Benchmark for KNaEuTaO5 (P4/nmm)

Volume. Calculations give 14.74 Å³/atom with DFT (r2SCAN). Experiment gives 14.78 Å³/atom (294 K, diffraction).